Simulation summary

We ran DFT-r2SCAN on PtPd4Bi (C2/m, monoclinic) and found that its formation energy is -0.17 eV/atom.

We ran DFT-r2SCAN on YZn2Ga2 (I4/mmm, tetragonal) and found that its formation energy is -0.48 eV/atom.

When InGa2Al3Sb4P2 (P1, triclinic) is calculated with PET-OMAD-S+D3(BJ) (machine-learned potential), the formation energy is -0.12 eV/atom.

When Y2PdAs2 (P6_3mc, hexagonal) is calculated with r2SCAN+D3(BJ), the formation energy is -1.53 eV/atom.

We ran SevenNet-0 (machine-learned potential) on YAlO3 (Pnma) and found that its formation energy is -3.35 eV/atom. Experimentally, YAlO3 (Pnma) has a formation enthalpy of -1813.4 kJ/mol (perovskite, 298 K).

When RbCdInI5Br (P1, triclinic) is calculated with DFT-PBEsol, the formation energy is -0.96 eV/atom.

When K2NiF6 (Fm-3m) is calculated with DFT-PBEsol, the formation energy is -2.24 eV/atom. In experiments on it, the formation enthalpy is -1963 kJ/mol, or -2.261 eV per atom (at 298 K, by solution calorimetry).

When YScCu2 (P4/mmm, tetragonal) is calculated with r2SCAN+SOC (remark: doubtful: it includes the strain energy of another functional's geometry), the formation energy is -0.26 eV/atom.

When ZrPbO4 (I4_1md, tetragonal) is calculated with DFT-HSE06, the formation energy is -2.17 eV/atom.

We ran DFT (LDA) on Sc3InS6 (R3, rhombohedral) (remark: doubtful: it includes the strain energy of another functional's geometry) and found that its formation energy is -1.74 eV/atom.

When Au3In2Bi (Cmcm, orthorhombic) is calculated with GAM (remark: doubtful: it includes the strain energy of another functional's geometry), the formation energy is 0.10 eV/atom.

When Sn2BiSbSe2S3 (Cm, monoclinic) is calculated with DFT-PBEsol, the formation energy is -0.34 eV/atom.

We ran optB88-vdW on TaNb5 (F-43m, cubic) and found that its formation energy is 0.17 eV/atom.

We ran revTPSS on K2Ag2ZrTe4 (C222, orthorhombic) and found that its formation energy is -0.74 eV/atom.

We ran DFT-PBEsol on ScAgAs2 (P4/nmm) and found that its formation energy is -0.67 eV/atom.

We ran RPA@r2SCAN on BaSrNi2O6 (P-6m2, hexagonal) and found that its formation energy is -1.85 eV/atom.

When Ti2TaNbRu2Al10 (I4/mmm, tetragonal) is calculated with SOGGA, the formation energy is -0.31 eV/atom.

We ran PET-OMat-S (machine-learned potential) on CeRuSi3 (I4mm, tetragonal) and found that its formation energy is -0.71 eV/atom.

When Mg2Mo3O8 (P63mc) is calculated with DFT-PBEsol (remark: doubtful: a label or description may not fit the structure that was computed), the formation energy is -2.25 eV/atom.

When Hf2NbAg (P4/mmm, tetragonal) is calculated with DFT-HSE06 (remark: doubtful: it includes the strain energy of another functional's geometry), the formation energy is 0.04 eV/atom.

When La6AgIn5 (Cmmm, orthorhombic) is calculated with optPBE-vdW (remark: doubtful: it includes the strain energy of another functional's geometry), the formation energy is -0.48 eV/atom.

When Sr3PbZr4Se12 (Pm) is calculated with DFT-r2SCAN, the formation energy is -1.71 eV/atom.

When SnGe2Se6 (C2/c, monoclinic) is calculated with PET-MAD-S 1.6+D3(BJ) (machine-learned potential), the formation energy is -0.30 eV/atom.

We ran DFT-r2SCAN on Y2Ag2Ga3 (C2/m, monoclinic) and found that its formation energy is -0.49 eV/atom.

We ran DFT-r2SCAN on PbGe4 (Imm2) and found that its formation energy is 0.13 eV/atom.

We ran SCAN on Y3IrNi2Al3 (P-62m, hexagonal) (remark: doubtful: it includes the strain energy of another functional's geometry) and found that its formation energy is -0.78 eV/atom.

We ran DFT-r2SCAN on Sc5HfN4 (C2/m) and found that its formation energy is -1.75 eV/atom.

When Cd5S3Se2 (Imm2, orthorhombic) is calculated with r2SCAN+D4 (remark: doubtful: it includes the strain energy of another functional's geometry), the formation energy is -0.79 eV/atom.

When Ga4Ta3NbO16 (C2) is calculated with DFT-HSE06, the formation energy is -2.54 eV/atom.

We ran PBEsol+D3(BJ) on NaMgSb (P4/nmm) (remark: doubtful: it includes the strain energy of another functional's geometry) and found that its formation energy is -0.50 eV/atom.

We ran DFT-r2SCAN on Ti2NiPtAl10 (I4/mmm, tetragonal) and found that its formation energy is -0.52 eV/atom.

When Ti2PdCu2 (P4/nmm, tetragonal) is calculated with DFT-r2SCAN, the formation energy is -0.33 eV/atom.